Crystal	Space group	Case	Method	Result	measured
rock-salt GaN	Fm-3m	-	r2SCAN	cell volume per atom 9.4 Å³/atom	GaN (P63mc): volume = 11.52 Å³/atom (diffraction)
NiAgCu2	P2/m	-	LDA	cell volume per atom 12.0 Å³/atom	-
ordered Hf1.5Ti0.5Au3	Amm2	-	PBEsol	density of electronic states g(E) within roughly 0.2 eV on either side of the Fermi level 0.789 states/eV per atom; spin polarization near the Fermi level -3.03 %; maximum site-projected spin moment 0.382 μ_B	-
YbNi2As2	I4/mmm	-	MS-B86bl	cell volume per atom 15.9 Å³/atom	-
Sc3Ir2Mg3	P-62m	-	HSE06	bulk modulus B 92 GPa	-
TaHf2S2Se4	Cm	-	r²SCAN+D3(BJ)	density 7.344 g/cc; mean distance to the closest neighbouring atom 2.545 Å; a-axis lattice constant 6.256 Å; cell parameter along the b axis 10.81 Å; c-axis length 6.134 Å; lattice angle β of the conventional cell 90.27 degrees	-
Ga2AlB2As5	Cm	+1% biaxial strain parallel to (010)	PBEsol	computed VBM–CBM gap 0.20 eV	-
In2Se	C2/m	-1.2% biaxial strain parallel to (100)	PBEsol	a-axis lattice constant 11.95 Å; cell parameter along the b axis 4.296 Å; c-axis length 7.865 Å; density 6.547 g/cc; mean distance to the closest neighbouring atom 2.814 Å; minimum distance from Se to its nearest neighbors 2.776 Å	unstrained In2Se (phase not stated): density = 6.17 g/cm³
Ba4Ga3Pb	Pmm2	-	MACE-MPA-0 (machine-learned potential)	cell volume per atom 37.6 Å³/atom	-
BaAl2Ti2O8	P-3	-	SevenNet-l3i5 (machine-learned potential)	frequency of the lowest Γ-point optical mode (negative values denote imaginary frequencies) 81.10 cm^-1	-
Ti2Al2C3	C2/m	strained +4.5% in shear between [001] and [010]	PBEsol	density of electronic states g(E) within roughly 0.2 eV on either side of the Fermi level 0.365 states/eV per atom; ΔE vs. the undeformed cell 6.860 meV per atom; τ 4.362 GPa	-
Na2BePbP2	P3m1	-	SevenNet-l3i5 (machine-learned potential)	G_VRH 17.50 GPa; Young's modulus (Voigt–Reuss–Hill average) 45.21 GPa; elastic constant C11 86.41 GPa; elastic constant C12 32.26 GPa; elastic constant C13 16.23 GPa; elastic constant C33 45.36 GPa	-